First-principles data

| Crystal | Symmetry | System | Method | Cell volume per atom [A^3/atom] | observed |
|---|---|---|---|---|---|
| barium carbonate | R3m | - | PBEsol | 14.7 | BaCO3 (Pnma): volume = 15.22 Å³/atom (diffraction) |
| NbRuBi | F-43m | - | LDA | 19.7 | - |
| KScPo2 | P63/mmc | - | vdW-DF-C09 | 33.8 | - |
| RbAsF4 | C2 | - | SevenNet-l3i5+D3(BJ) (machine-learned potential) | 19.0 | - |
| Ga2InSb2 | P-3m1 | - | OFR2 | 26.5 | - |
| Ba4S3O | C2/m | - | r2SCAN | 29.4 | - |
| Hg2Zn2S3Te | P3m1 | - | r2SCAN | 24.7 | - |
| MoCoRh5Ga | Pmmm | - | r2SCAN | 13.4 | - |
| Co2HfGa | P4/mmm | - | BLYP | 14.4 | - |
| ZrAgAl | P-6m2 | +1.5% uniaxial strain along [0001] | PBEsol | 18.3 | - |
| Cs2NaHgF6 | Fm-3m | at 4 GPa | vdW-DF-C09 | 16.2 | - |
| Zn3STeSe | Cc | - | PET-OMAD-S (machine-learned potential) | 22.9 | - |